Computed values

1. palladium selenide (PdSe2) (space group Pa-3, cubic), at 2 GPa: DFT (r2SCAN) average volume per atom 19.8 Å^3/atom [experimental value: PdSe2 (Pbca) at ambient pressure: volume 21.20 Å³/atom (diffraction)]
2. palladium ruthenium fluoride (PdRuF6) (space group P312, trigonal): DFT-PBEsol average volume per atom 12.5 Å^3/atom